Calculated properties

At the PBEsol level, MoRu2Al (Fm-3m) shows a cell volume per atom of 13.9 Å^3/atom.

According to PET-OMAD-S (machine-learned potential), In (Fm-3m) has a cell volume per atom of 25.6 Å^3/atom. When In (I4/mmm) is measured, the volume is 26.02 Å³/atom (diffraction).